crystal	space group	system	method	remark	result	experiment
Ga2Sb4N3As3	Pmm2	-	DFT-HSE06	-	lowest ω_opt(Γ) (< 0 if imaginary) -349.5 1/cm	-
Ru2Si	P-62m	with the lattice vectors of Co2Si	revTPSS	-	electronic density of states near the Fermi level (within about 0.2 eV) 0.554 states/eV per atom	-
Ta3Mo	Immm	with the lattice vectors of Zr3Mo	DFT-PBEsol	-	electronic density of states near the Fermi level (within about 0.2 eV) 1.067 states/eV per atom; Fermi-surface average of vF 4.003 10⁵ m/s	-
Zr2Zn2Sn	Cmmm	-	DFT-PBEsol	without LO-TO splitting	highest-frequency Γ mode without LO–TO splitting 259 1/cm	-
CsAlTe2	I4/mcm	-	B3PW91	-	computed Eg (direct) 3.372 eV	-
Al2Y	I4/mmm	-	OFR2	-	formation enthalpy -0.27 eV per atom	Al2Y (Fd-3m): formation enthalpy -160.4 kJ/mol (Calvet calorimetry)
In3Al3NP5	P3m1	-	r2SCANh	-	computed electronic band gap 0.38 eV	-
N2S3O	Cc	at 8 GPa	r2SCAN+D3(BJ)	-	lowest ω_opt(Γ) (< 0 if imaginary) 90.58 1/cm	-
TiCu2Ga	P4/mmm	-	DFT-HSE06	doubtful: it includes the strain energy of another functional's geometry	relative total energy (Fm-3m phase taken as zero) 131.4 meV per atom	-
BaPbCdO2Br2	Cm	-	DFT-PBEsol	-	S-wave velocity of the polycrystalline material 1.571 km/s; Debye temperature derived from elastic moduli 181.4 K	-
TaPt3	Pm-3m	-	DFT (LDA)	-	electronic density of states near the Fermi level (within about 0.2 eV) 1.270 states/eV per atom; Fermi-surface average of vF 2.510 10⁵ m/s	-
InAlB2P4	Pmm2	at a pressure of 10 GPa	PET-OMat-S (machine-learned potential)	without LO-TO splitting	highest-frequency Γ mode without LO–TO splitting 690 1/cm	-